Simulation summary

compound	symmetry	system	theory	calculated energy band gap [eV]	experiment
2H-SnS2	-	free-standing 2D crystal, 1-layer-thick film	LDA (VWN)	1.40	SnS2 (P-3m1): band gap = 2.27 eV (monolayer)
monoclinic Ba2LaSbO6	No. 12	-	PBE+D3(BJ)	3.31	-
hexagonal CdTe(10-10) surface	-	11.9 Å thin film	HSE06@PBE	1.95	CdTe (P63mc): band gap = 1.47 eV (film, UV-Vis absorption)
hexagonal InGaSe2	No. 186	free-standing 2D crystal, 3-layer stack	DFT (LDA)	0.79	-
rhombohedral MgCdTe2(11-20) surface	No. 160	4.6 Å thin film	DFT-PBE	2.35	-
NaLaCd4P4	P2/m	-	HSE06@PBE	1.51	-
RbC2N3	-	(100) film, about 9 Å thick, with As for the outermost N	PBE0@PBE	3.89	-
MnP-type PdGe	Pnma	(001) surface, 9.3 Å film	r2SCAN+D3(BJ)-ATM	0.00	-
monoclinic MgZn3O4(010) surface	No. 8	6.5 Å thin film	DFT (r2SCAN)	2.26	Mg0.25Zn0.75O (alloy, wurtzite, P63mc): band gap = 3.8 eV (film, 300 K, optical absorption)
hexagonal Ni4InSb(11-20) surface	No. 187	8.4 Å thin film	vdW-DF-cx	0.00	-
rhombohedral TiSn2S3Se3	No. 146	free-standing 2D crystal, 1-layer-thick film	hybrid DFT (HSE06)	0.81	-
orthorhombic LiTaO3(010) surface	No. 63	7.5 Å thin film	PW91	0.00	bulk LiTaO3 (R3c): band gap = 4.7 eV
wurtzite AlSb(11-20) surface	-	8.7 Å thin film	LAK	1.66	bulk AlSb (sphalerite, F-43m): band gap = 1.6 eV (298 K)
rutile SnO2(100) surface	-	7.2 Å thin film	HSE06@PBE	2.95	SnO2 (P42/mnm): band gap = 3.5 eV (n-type electrode)
Si3Ge3N8	Pm	-	HSE06@PBE	4.54	-
TaW3C4	Pm-3m	-	DFT (LDA)	0.00	-